Crystal & Symmetry & System & Method & Remark & Result & lab value \\
\hline
hexagonal silver selenide Ag$_{4}$Se & #174 & - & r2SCAN+rVV10 & - & density 8.57 g/cm³; energy above competing phases 166 meV/atom; cohesive energy 2.98 eV/atom; states at Fermi level 0.31 per eV per atom & - \\
tetragonal yttrium iron cobalt silicide Y$_{2}$Fe$_{3}$CoSi$_{4}$ & #129 & - & r²SCAN & - & density 5.62 g/cm³; energy above competing phases 3 meV/atom; cohesive energy 5.18 eV/atom; states at Fermi level 0.38 per eV per atom & - \\
YBiSnO6 & P-31c & - & r2SCAN+rVV10 & - & calculated least direct gap 2.45 eV & - \\
Ca5Al6O14 & Cmc21 & - & r²SCAN & - & density 3.06 g/cm³; energy above competing phases 0 meV/atom; cohesive energy 6.18 eV/atom & density = 3067 kg/m³ (X-ray density) \\
Ba(O2)Cl & P-4m2 & (100) surface & r²SCAN & perhaps lowered by a distortion & surface energy 0.2 J/m2 & - \\
cubic V$_{3}$In intermetallic & #223 & - & r²SCAN & - & density 6.93 g/cm³; cohesive energy 4.09 eV/atom; states at Fermi level 0.495 per eV per atom & - \\
orthorhombic barium aluminum rhodium oxide BaAlRhO$_{4}$ & #59 & - & r²SCAN & - & volume 13 Å³/atom & - \\
monoclinic titanium vanadium nitride Ti$_{3}$VN$_{5}$ & #8 & double counting: following, bands: r2scan, kelvin: 600 & r2SCAN+DMFT at 600 K, paramagnetic & - & paramagnet's gap by DMFT 0.0 eV; mass enhancement by DMFT 1.29; electronic heat capacity coefficient γ by DMFT, per formula unit 9.4 mJ/(mol K²); paramagnet's largest lasting local moment along one axis by DMFT 0.31 μB; largest instantaneous local moment along one axis by DMFT 1.69 μB & - \\
triclinic Co$_{2}$SrGeO$_{6}$ & #2 & - & r2SCAN+U & - & density 5.05 g/cm³; energy above competing phases 44 meV/atom & - \\
cubic Ti$_{2}$WPt intermetallic & #225 & - & r²SCAN & - & density 12.78 g/cm³; energy above competing phases 54 meV/atom; cohesive energy 6.31 eV/atom; states at Fermi level 0.23 per eV per atom & - \\
monoclinic Cr$_{4}$Cu$_{8}$Ge$_{7}$O$_{24}$ & #10 & - & HSE & - & calculated band gap 1.8 eV & - \\
rhombohedral NiCo$_{3}$Cr$_{6}$Si$_{2}$C$_{2}$(0001) & #166 & - & r²SCAN & - & surface energy 2.4 J/m2 & - \\
monoclinic bismuth indium sulfide BiInS$_{2}$(100) & #11 & - & r2SCAN+rVV10 & - & surface energy 0.4 J/m2 & - \\
famatinite-type Ga$_{3}$InN$_{4}$ & - & - & HSE & - & calculated band gap 2.1 eV & In0.25Ga0.75N (alloy, wurtzite, P63mc): band gap = 2.71 eV (film, spectroscopic ellipsometry) \\
monoclinic TiScLa$_{4}$LiO$_{10}$ & #4 & - & r²SCAN & - & shear modulus 65 GPa; Young's modulus 159 GPa & - \\
trigonal cadmium iron sulfide CdFe$_{2}$S$_{4}$ & #164 & - & r2SCAN+rVV10 & - & volume 21 Å³/atom & - \\